First-principles data

formula; symmetry; case; experiment; theory; remark; result
Al6AsP5; C222, no. 21; -; -; DD-RSH-CAM; -; theoretical minimum vertical band gap 2.303 eV
monoclinic HfO2; P21/c, no. 14; at 6 GPa; HfO2 (P21/c) at ambient pressure: highest zone-centre phonon 773 cm⁻¹ (Raman scattering); DFT (PBEsol); without LO-TO splitting; highest-frequency Γ mode without LO–TO splitting 767 cm-1
α-NaFeO2-type SrHfN2; R-3m; +1% biaxial strain in the (0001) plane; -; r2SCAN meta-GGA; -; volume 14.5 Å³ per atom
ZrSn2GeO8; I-4; -; -; HSE06 hybrid DFT; -; formation enthalpy -2.05 eV atom⁻¹
CaF6Pb; R-3, no. 148; -; -; r2SCAN meta-GGA; -; "mass per unit volume 4.435 g/cc; avg. NN distance r_NN 2.095 Å; mean distance between the calcium site and the 6 closest atoms 2.254 Å"
CaHg2S5Zn2; R3m, no. 160; -; -; DSH; -; theoretical E_g 2.16 eV
Na2SiSrTe4; I-42m, no. 121; -; -; HSE06 hybrid DFT; -; formation enthalpy -0.93 eV atom⁻¹
Ti2Sn3S4Se6; P3m1; on the lattice of Hf2Sn3S4Se6; -; PBEsol0; -; theoretical E_g 1.12 eV
Co2AgGa2; P-3m1; -; -; HSE06 hybrid DFT; doubtful; wavenumber of the lowest-lying optical phonon at the Brillouin zone centre (negative if imaginary) 79.29 cm-1
Fe3NiZr8; P422, no. 89; -; -; PET-OMat-S (machine-learned potential); -; formation enthalpy -0.19 eV atom⁻¹
CuCNS; P63mc; +1% biaxial strain in the (10-10) plane; -; HSE06+BSE; -; BSE refractive index at 589 nm 2.384
C4CrNb3; Pm-3m, no. 221; +1% isotropic strain within the (001) plane; -; MS1; -; volume 11.0 Å³ per atom
VRu; P4/nmm; -; -; DFT (PBEsol); -; "electronic density of states near the Fermi level (within about 0.2 eV) 0.834 states/eV per atom; mean carrier speed at the Fermi energy 3.712 10⁵ m/s; ħω_p (directional average) 5.488 eV; Drude plasma frequency for light polarized in the basal plane 5.977 eV; c-axis unscreened plasma energy 4.346 eV; ρ × λ (directional average) 7.289 10⁻¹⁶ Ω m²"
LaVO4; P4/nbm; at 1.5 GPa; LaVO4 (P21/c) at ambient pressure: volume 13.90 Å³/atom (293 K, diffraction); SCAN+rVV10; -; volume 13.1 Å³ per atom
AuClCs2I2Rb2; P2/m, no. 10; -; -; r2SCAN meta-GGA; -; theoretical E_g 3.68 eV
BaN6; P21/m; -; formation enthalpy -22.3 kJ/mol (298.15 K); r2SCAN meta-GGA; doubtful: two programs disagree under PBEsol; formation enthalpy -0.24 eV atom⁻¹